Q: What does TM give for TiZnIn$_{2}$ [#123]?
A: The mean atomic volume is 18.1 Å3/atom.

Task: estimate the DFT (PBEsol) result for Zn8S5Se2Te [P3m1].
Answer: mean atomic volume 21.0 Å3/atom

Measurements on C10F8 (P21/c) at ambient pressure find a volume of 11.76 Å³/atom (100 K, diffraction).
Task: estimate the HSE06+D3 result for C10F8 [P21/c] (at 0.5 GPa).
Answer: mean atomic volume 11.9 Å3/atom

Task: estimate the SevenNet-l3i5 (machine-learned potential) result for PtNi7 [P-6m2] (-2.4% biaxial strain in the (0001) plane).
Answer: mean atomic volume 11.1 Å3/atom

In the lab, unstrained SrSiO3 (C2/c) shows a volume of 14.92 Å³/atom (293 K, diffraction).
Task: estimate the r2SCAN meta-GGA result for SrSiO$_{3}$ [#221] ((001) biaxial strain, ε = -1.5%).
Answer: mean atomic volume 9.7 Å3/atom

Task: estimate the PET-OMat-S (machine-learned potential) result for PdPt$_{3}$Se$_{8}$ [#148].
Answer: mean atomic volume 20.4 Å3/atom

Q: What does r2SCAN meta-GGA give for LuNi3Si2 [P6/mmm]?
A: The mean atomic volume is 13.4 Å3/atom.

Q: What does r2SCAN meta-GGA give for CsCN5O2 [Cc]?
A: The mean atomic volume is 16.7 Å3/atom.

Task: estimate the r2SCAN meta-GGA result for Sr$_{2}$MnReO$_{6}$ [#225] (remark: doubtful).
Answer: mean atomic volume 12.4 Å3/atom

Q: What does DFT (PBEsol) give for CsTmO$_{2}$ [#166]?
A: The mean atomic volume is 17.5 Å3/atom.

Q: What does r2SCAN meta-GGA give for TiSiP [#129] (under uniaxial strain of +1% in the [110] direction)?
A: The mean atomic volume is 14.9 Å3/atom.

Q: What does HISS give for Hf$_{2}$AlO [#194]?
A: The mean atomic volume is 15.3 Å3/atom.

Q: What does MACE-MPA-0 (machine-learned potential) give for CGeSi$_{3}$ [#12] (pressurized to 8 GPa)?
A: The mean atomic volume is 15.2 Å3/atom.

In the lab, unstrained C (R-3m) shows a volume of 8.74 Å³/atom (diffraction).
Task: estimate the r2SCAN+rVV10 result for rhombohedral graphite (C) (under uniaxial strain of -1.5% in the [11-20] direction).
Answer: mean atomic volume 8.6 Å3/atom

Task: estimate the HSE06 hybrid DFT result for RbTaBr$_{6}$ [#166].
Answer: mean atomic volume 38.1 Å3/atom

Q: What does r2SCAN meta-GGA give for Cd$_{6}$SSe$_{2}$Te$_{3}$ [#12]?
A: The mean atomic volume is 25.6 Å3/atom.

Q: What does SevenNet-0 (machine-learned potential) give for Cu8Al3 [C2/m]?
A: The mean atomic volume is 12.5 Å3/atom.

Task: estimate the PET-OMat-S (machine-learned potential) result for WTi$_{5}$Al$_{2}$ [#115].
Answer: mean atomic volume 16.4 Å3/atom

Q: What does HSE06 hybrid DFT give for BaCuPS4 [I-4] (+4.5% biaxial strain in the (001) plane)?
A: The mean atomic volume is 26.8 Å3/atom.

Task: estimate the PET-OMat-S (machine-learned potential) result for Ca$_{7}$Bi$_{3}$O$_{2}$ [#139].
Answer: mean atomic volume 25.7 Å3/atom

When InSb (F-43m) is measured, the volume is 33.98 Å³/atom (diffraction).
Q: What does vdW-DF3-opt2 give for wurtzite InSb [#186]?
A: The mean atomic volume is 35.5 Å3/atom.

Task: estimate the HISS result for MoAu$_{5}$ [#189].
Answer: mean atomic volume 17.2 Å3/atom

Q: What does HSE06 hybrid DFT give for ordered NaBr$_{0.5}$I$_{0.5}$ [#74]?
A: The mean atomic volume is 30.4 Å3/atom.

Q: What does DFT-LDA give for CsBiSe$_{2}$ [#160]?
A: The mean atomic volume is 32.1 Å3/atom.